Compound  Space group  System  Functional  Remark  Result  experiment
GdNi  #63  -  MACE-MPA-0 (a learned potential that was trained on PBE), at its own relaxed structure and not DFT's  -  heat of formation -0.40 eV per atom  formation enthalpy -60.6 kJ/mol, or -0.314 eV/atom (powder, direct synthesis calorimetry)
full-Heusler Ni2ZrSn  -  -  optB88-vdW  -  heat of formation -0.51 eV per atom  -
RhSn2  I4/mcm  -  r²SCAN  -  cell length a 6.435 angstrom; unit cell dimension c 5.710 angstrom  a = 6.398, c = 5.643 Å (CuAl2 type, quenched from above 500 C)
lithium trivanadate (LiV3O8)  #11  -  rev-vdW-DF2  without LO-TO splitting  highest optical phonon frequency at Γ 1028 cm^-1  -
D022 titanium trialuminide  -  -  vdW-DF-cx  -  cell volume per atom 15.7 Å^3/atom  -
α-NbO2  I41/a  -  optB86b-vdW  -  cell volume per atom 11.8 Å^3/atom  volume 11.59 Å³/atom (diffraction)
Mg3Al2Si3O12  #230  geometry optimized with r2SCAN  an optimally tuned hybrid  -  computed band gap 8.87 eV  band gap 8.7 eV (pyrope, 300 K, normal-incidence specular reflectance)
cubic potassium tantalate  -  -  revPBE  -  B_0 178 GPa  bulk modulus 230 GPa
strontium selenate (SrSeO4)  #14  geometry optimized with r2SCAN  mBJ  -  computed band gap 6.39 eV  -
c-indium oxide  -  -  r²SCAN  -  heat of formation -1.85 eV per atom  formation enthalpy -926 kJ/mol (C-M2O3 type, 298 K)
Na2SO3  P-3  -  r²SCAN  -  cohesive energy per atom 4.08 eV per atom  cohesive energy 2364 kJ/mol (enthalpy of atomisation at 298 K)
MnV2O4  #227  -  MS2  -  cell length a 8.482 angstrom  a = 8.522 Å (cubic spinel, 298 K)